Q: What does evGW@r2SCAN give for SiC [P42/mnm]?
A: The calculated smallest direct gap is 4.161 eV.
In experiments on SiC (cubic, F-43m), the smallest direct gap is 6.0 eV (300 K).

Task: estimate the DD-r2SCANH result for Ba<sub>2</sub>MgO<sub>3</sub> [#71].
Answer: calculated smallest direct gap 4.330 eV

Q: What does HSE06 give for LiO (dilithium peroxide) [#12] (under uniaxial strain of -3.6% in the [010] direction, other dimensions fixed)?
A: The calculated smallest direct gap is 5.059 eV.
When unstrained LiO (P63/mmc) is measured, the optical gap is 3.0 eV (powder, 295 K, UV/Vis diffuse reflectance).

Task: estimate the HSE06 result for LiVOsGe [#216] (at the lattice parameters of LiVOsSi).
Answer: calculated smallest direct gap 1.617 eV

Task: estimate the HSE06 result for Sr<sub>3</sub>Ca<sub>3</sub>SnS<sub>8</sub> [#166] (under uniaxial strain of +3% in the [11-20] direction, other dimensions fixed).
Answer: calculated smallest direct gap 2.067 eV

Task: estimate the LDA (VWN) result for B3N2P [I-4m2].
Answer: calculated smallest direct gap 1.600 eV

Q: What does GW (G₀W₀@HSE06) give for MgB<sub>2</sub>GeN<sub>4</sub> [#121] (uniaxial strain ε = +1.2% along [100])?
A: The calculated smallest direct gap is 4.826 eV.

Task: estimate the HSE06 result for CsHS [P21/m].
Answer: calculated smallest direct gap 4.257 eV

Q: What does TASK give for CaAgSeCl [R-3m]?
A: The calculated smallest direct gap is 2.831 eV.

Task: estimate the HISS result for CeSnO4 [P4/mmm] (-3% biaxial strain in the (001) plane).
Answer: calculated smallest direct gap 3.299 eV, energy relative to the unstrained cell 37.25 meV/atom and mean in-plane stress, positive in tension -17.72 GPa

Task: estimate the HSE06 result for Sr<sub>2</sub>MgCrO<sub>6</sub> [#87] (remark: doubtful).
Answer: calculated smallest direct gap 1.540 eV

Q: What does r2SCAN+D3(BJ) give for BaCu<sub>2</sub>O<sub>2</sub> [#141] (sheared by +3% between the [100] and [001] axes)?
A: The calculated smallest direct gap is 1.580 eV.